DFT results

monoclinic MgO6V2 [C2/m, #12], -3.6% [100] uniaxial strain by GW (G0W0@HSE06) (remark: doubtful: a label or description may not fit the structure that was computed) → calculated Eg^dir 5.376 eV
rhombohedral Ba4HIN2 [R-3m, #166] by vdW-DF3-opt2 → calculated Eg^dir 1.090 eV
Sc2SnSe4 [Fd-3m] by DSH → calculated Eg^dir 1.506 eV
Ag3NbS4 [I-43m] by DD-r2SCANH+SOC → calculated Eg^dir 1.990 eV
rhombohedral Pb3Se4Sn [R-3m, #166] by optB88-vdW (remark: doubtful: the gap is so narrow that the bands may be crossed or inverted) → calculated Eg^dir 0.041 eV
orthorhombic Ba2Mg2S3Se [Pmm2, #25], +1% [001] uniaxial strain by WC → calculated Eg^dir 2.013 eV
orthorhombic Al2GaN3 [Immm, #71], (010) plane strained biaxially by +0.75% by HSE06 → calculated Eg^dir 4.112 eV; vs observed: Al2GaN3 (alloy, P63mc): band gap 4.87 eV (film, optical transmittance and reflectance)
MoO3-II, +1.5% [001] uniaxial strain by r2SCAN+rVV10 → calculated Eg^dir 3.167 eV; vs observed: MoO3 (orthorhombic alpha-MoO3, Pnma): smallest direct gap 3.2 eV (nanostructure, diffuse reflectance spectroscopy)
tetragonal AlAs4In3 [I-42m, #121] by r2SCAN+rVV10 → calculated Eg^dir 0.686 eV
trigonal At3CsRb2 [P-3m1, #164], (0001) plane strained biaxially by +1% by PBEsol → calculated Eg^dir 2.951 eV
tetragonal GeSi5 [I-4m2, #119], -2.4% strain along the [001] axis, no transverse cell relaxation by r²SCAN → calculated Eg^dir 0.506 eV
Rb2TlI3 [Immm], -0.75% biaxial strain in the (001) plane by TASK → calculated Eg^dir 5.094 eV
tetragonal LaMg2NbO6 [I4/m, #87] by r²SCAN → calculated Eg^dir 2.146 eV
tetragonal CdHgS2 [I-42d, #122], (100) plane strained biaxially by +1.5% by RS-DDH → calculated Eg^dir 1.067 eV
orthorhombic Al2GaInN4 [Amm2, #38], (001) plane strained biaxially by -1.5% by HSE06 → calculated Eg^dir 2.919 eV
In2ZnHfN4 [Pm] by HSE06 → calculated Eg^dir 1.640 eV, direction-averaged hole mass mh (harmonic mean) 0.497 m_e
AlGaN2 [P-4m2] by HSE06 → calculated Eg^dir 4.077 eV
rhombohedral BiSSb3Te5 [R3m, #160] by r2SCAN+rVV10 → calculated Eg^dir 0.469 eV
CsN3 [R-3m] by mBEEF → calculated Eg^dir 4.153 eV
kesterite Cu2ZnSnSe4 [I-4], at 6 GPa by evGW0@r2SCAN → calculated Eg^dir 0.487 eV; vs observed: Cu2ZnSnSe4 (I-4) at ambient pressure: band gap 1.0 eV
Cs4SiGeS6 [Cm] by LDA → calculated Eg^dir 2.368 eV
tetragonal BiCuOSe [P4/nmm, #129], +1.5% (001) biaxial strain, out-of-plane dimension fixed by r²SCAN → calculated Eg^dir 0.385 eV
hexagonal La2O6ScY [P-6m2, #187] by PBEsol → calculated Eg^dir 1.601 eV
trigonal HfO6Pb2 [P-31m, #162] by TASK → calculated Eg^dir 2.047 eV
trigonal BaO6Ta2 [P-31m, #162] by HSE06 → calculated Eg^dir 6.125 eV; vs observed: BaO6Ta2 (tetragonal, P4/mbm): band gap 3.8 eV
trigonal BiI6KSr [P312, #149], lattice parameters set to KCaBiI6 values by DD-PBE0 → calculated Eg^dir 4.418 eV
monoclinic HLaSeTe [Pm, #6] by HSE06+D3 → calculated Eg^dir 2.522 eV
hexagonal At3MgNa [P63/mmc, #194], at 3 GPa by rev-vdW-DF2 → calculated Eg^dir 1.176 eV
1T-SnSe2 [P-3m1], +3% biaxial strain in the (0001) plane, other dimensions held by GW (G0W0@HSE06) → calculated Eg^dir 1.499 eV; vs observed: unstrained SnSe2 (P-3m1): smallest direct gap 1.62 eV (optical measurement)
monoclinic O7Si2SrZr [C2, #5], (001) plane strained biaxially by -1% by r²SCAN → calculated Eg^dir 5.470 eV
Cu2CdSiS4 [Pmn21], -1.5% uniaxial strain along [010] by evGW@r2SCAN (remark: doubtful: the differences between the cells may be largely numerical noise or rounding) → calculated Eg^dir 2.068 eV; vs observed: unstrained Cu2CdSiS4 (Pmn21): band gap 2.52 eV (powder, UV/Vis/NIR diffuse reflectance)
B2NP [P-4m2] by HSE06 → calculated Eg^dir 1.310 eV